First-principles data

When Fe2CoPd3Ni2 in Pmmm (+1.5% biaxial strain in the (100) plane) is calculated with LDA, the volume per atom is 12.1 Å³/atom.
We ran PBE on rock-salt ScP in Fm-3m and found that its volume per atom is 18.7 Å³/atom. As measured, ScP (Fm-3m) has a volume of 18.74 Å³/atom (diffraction).
When ZnBeSeTe in P3m1 is calculated with WC, the ΔEf is -0.33 eV atom⁻¹.
When PtW in P4/mmm (-3% uniaxial deformation along [110]) is calculated with revPBE+SOC, the density of states within about 0.2 eV of the Fermi energy is 0.691 states/eV per atom and the average vF is 4.446 10⁵ m/s.
When ordered Mg₀.₂Zn₀.₈O in I-4m2 (ε = -2.25% along [001], all other strain components zero) is calculated with r2SCAN, the total energy per atom referenced to zero strain is 3.251 meV/atom and the uniaxial stress σ (positive in tension) is -3.797 GPa.
When IrCuAl6 in P-6m2 (at 10 GPa) is calculated with PBE, the calculated band gap Eg is 0.00 eV.
When CoTi in Pm-3m is calculated with r2SCAN, the volume per atom is 13.3 Å³/atom.
We ran PBEsol on ordered Ge₀.₄Si₀.₆ in C2/m (+1.2% equibiaxial strain in (001)) and found that its length of lattice vector a is 20.57 Å, its b-axis length is 3.961 Å, its lattice constant c is 5.483 Å, its D_calc is 3.547 g/cm3, its average nearest-neighbor distance ⟨dNN⟩ is 2.389 Å and its shortest Si–X distance (X in the first shell) is 2.361 Å.